Calculated properties

According to PET-MAD-S 1.6 (machine-learned potential), Tl6Si5 [R-3c] has an elastic stiffness constant C44 of 15.84 GPa, a Poisson's ratio (Hill) of 0.347, an aggregate compressional wave velocity V_P of 2.907 km/s, a polycrystalline transverse sound velocity of 1.406 km/s and a θ_D from elastic constants of 158.9 K.

At the hybrid DFT (HSE06) level, Ag2CdSiTe4 [I-42m] shows a theoretical VBM–CBM gap of 1.10 eV.

At the DFT (r2SCAN) level, NbTa2TiC4 [Pmm2] shows an electron-phonon mass enhancement parameter λ of 0.727 and an average distance an electron travels between collisions at 300 K of 4.368 nm.

At the DFT-PBEsol level, AlKSe2 [C2] shows a volume of 33.5 Å^3/atom.

According to PBEsol+D3, AuAgBaSiSe4 [C2] has an orientationally averaged effective hole mass (harmonic average) of 0.368 m_e.

According to rVV10, SbScSe2Te [Cm] has a volume of 28.7 Å^3/atom.

According to AM05, Au3Ni [P4/mmm] (-4.5% biaxial strain parallel to (001), zero out-of-plane strain) has an electronic density of states near the Fermi level (within about 0.2 eV) of 0.511 states/eV per atom and a mean magnitude of the group velocity on the Fermi surface of 5.847 10⁵ m/s.

At the DFT-PBEsol level, orthorhombic cadmium orthostannate (biaxially strained by -2.4% in the (100) plane) shows a minimum optical phonon frequency ω_min at the Γ point (imaginary modes negative) of 74.10 cm⁻¹.

According to MACE-MPA-0 (machine-learned potential), ZnLi2GeTe4 [I-42m] has an elastic stiffness constant C44 of 12.93 GPa, a Poisson's ratio (Hill) of 0.331, an aggregate compressional wave velocity V_P of 3.003 km/s, a polycrystalline transverse sound velocity of 1.508 km/s and a θ_D from elastic constants of 161.4 K.

According to DFT (LDA), Au6InSn [P-6m2] has an electronic density of states near the Fermi level (within about 0.2 eV) of 0.336 states/eV per atom.

According to HSE06+D3(BJ), diantimony trioxide (Sb2O3) [P2_1/c] (biaxially strained by -1.2% in the (010) plane) has a volume of 16.3 Å^3/atom. In the lab, unstrained Sb2O3 (Fd-3m) shows a volume of 17.34 Å³/atom (diffraction).

At the HISS level, GaLaSe2 [Pmn2_1] (remark: doubtful) shows a CBM effective mass of 2.09 m_e.

At the SevenNet-0 (machine-learned potential) level, Si2Al3 [R-3m] shows a volume of 15.5 Å^3/atom.

At the PET-OMAD-S (machine-learned potential) level, Bi5Al2Ga3 [I-4m2] shows a volume of 31.8 Å^3/atom.

At the DFT (r2SCAN) level, α-strontium metasilicate [C2/c] (biaxially strained by +1.2% in the (001) plane) shows a static dielectric constant of 7.3. In the lab, unstrained SrSiO3 (C2/c) shows a static permittivity of 7 (approximate value).

At the PET-OMat-S (machine-learned potential) level, TiW3C4 [P-6m2] shows a formation enthalpy of -0.22 eV atom⁻¹.

According to Stillinger-Weber (force field), Zn4CdS5 [R3m] (constrained to the CdZn4Se5 lattice) (remark: without LO-TO splitting) has a maximum zone-center phonon frequency (no LO-TO splitting) of 405 cm⁻¹.

At the rVV10 level, PdTeO3 [P21/m] shows a theoretical VBM–CBM gap of 0.55 eV.

At the DFT-PBEsol level, Rb6H4IBr [C2/m] (constrained to the Cs6H4IBr lattice) shows a minimum optical phonon frequency ω_min at the Γ point (imaginary modes negative) of 25.67 cm⁻¹, a one-third of the trace of the high-frequency dielectric tensor of 2.752 and a polarization-averaged long-wavelength refractive index of 1.659.

According to hybrid DFT (HSE06), L12 Ni3Ge has a mean magnitude of the group velocity on the Fermi surface of 1.889 10⁵ m/s.

At the hybrid DFT (HSE06) level, ScAuO2 [P63/mmc] (-0.5% biaxial strain in the (0001) plane) shows a theoretical direct gap E_g,dir of 2.964 eV.

According to PET-MAD-S 1.6 (machine-learned potential), Na2SnGeI6 [R3] has a G_Hill of 4.84 GPa, an aggregate Young's modulus Y (VRH) of 11.47 GPa, an elastic stiffness constant C11 of 13.05 GPa, an elastic stiffness constant C12 of 4.02 GPa, an elastic stiffness constant C13 of 2.96 GPa and an elastic stiffness constant C33 of 9.41 GPa.

According to vdW-DF-C09, In4AlGaN6 [Pm] (remark: doubtful: the gap is so narrow that the bands may be inverted) has a CBM effective mass of 0.05 m_e.

According to PET-OMat-S+D3(BJ) (machine-learned potential), Zn5MgS2Te4 [Cm] has a polycrystalline transverse sound velocity of 2.159 km/s and a θ_D from elastic constants of 243.9 K.